| formula | space group | system | experiment | method | volume per atom [Å³/atom] |
|---|---|---|---|---|---|
| Pb2SSe | P4/mmm, #123 | - | - | r²SCAN | 28.1 |
| HfRu5Al4 | P4/mmm, #123 | at 5 gigapascals | - | r²SCAN | 13.7 |
| Ta3WB3 | R3m | at 3 GPa | - | GGA-PBEsol | 12.5 |
| Co2CuIn2 | I4/mmm, #139 | -1.2% [100] uniaxial strain | - | GGA-PBEsol | 14.6 |
| Ru2RhAl | P4/mmm, #123 | - | - | optPBE-vdW | 14.1 |
| Ca2Ni3CuSnSi | P3m1, #156 | - | - | r²SCAN+rVV10 | 18.3 |
| Rh3Ni3Ru2Al8 | P4mm, #99 | - | - | GGA-PBEsol | 12.6 |
| NiZnC4N4 | P4_2/mcm, #132 | at 3 gigapascals | - | r²SCAN | 16.1 |
| tetragonal rutile tin(IV) oxide | - | ε_biax = +1.5% in the (100) plane | unstrained SnO2 (P42/mnm): volume 11.92 Å³/atom (diffraction) | rigid-ion Morse (force field) | 12.1 |
| Ru2VO6 | P-42_1m, #113 | - | - | r²SCAN | 10.1 |
| In2Ga2P3As | P3m1, #156 | - | - | GFN1-xTB (tight binding) | 24.3 |
| CoNi2Ga | P4/mmm, #123 | - | - | r²SCAN+rVV10 | 11.2 |